When Mg2HgZn2Te5 (space group R3m) (+6.75% shear strain between [0001] and [11-20]) is calculated with optB88-vdW, the calculated energy gap is 0.50 eV.
When ordered In0.5Ga0.5N (space group P-4m2) (at 10 gigapascals) is calculated with B3PW91, the calculated energy gap is 1.97 eV. When In0.5Ga0.5N (alloy, wurtzite, P63mc) is measured, the band gap is 1.75 eV (film, 295 K, optical absorption).
We ran HSE06 on CdHgC4N4S4 (space group I-4) and found that its calculated energy gap is 3.60 eV. Measurements on it find a band gap of 3.27 eV.
We ran HSE06 on Gd3ScO (space group Pm-3m) (at 6 gigapascals) (remark: not the ground state) and found that its calculated energy gap is 0.00 eV.
When Ti3VC2Si2 (space group P3m1) is calculated with HSE06, the calculated energy gap is 0.00 eV.
When LaScO2 (space group R-3m) is calculated with MS-B86bl, the calculated energy gap is 0.00 eV.
When AlLa2Y (space group P4/mmm) (on the lattice of MgLa2Y) is calculated with PBEsol, the calculated energy gap is 0.00 eV.
When KMgCuSe2 (space group P2/c) (at 6 gigapascals) is calculated with HSE06, the calculated energy gap is 2.85 eV.
We ran HSE06 on ZnCd2Se3 (space group P3m1) (uniaxial strain ε = -3% along [0001]) and found that its calculated energy gap is 1.63 eV. In the lab, unstrained ZnCd2Se3 (alloy, P63mc) shows a band gap of 1.99 eV (295 K, photoluminescence).
When Ti2RuMoN4 (space group P-6m2) (lattice fixed to that of Ti2NbMoN4) is calculated with HSE12+SOC, the calculated energy gap is 0.00 eV.
When RhCu2Al (space group P4mm) is calculated with HSE06, the calculated energy gap is 0.00 eV.
We ran HSE06 on LuAg2GaS4 (space group I-4) and found that its calculated energy gap is 2.75 eV.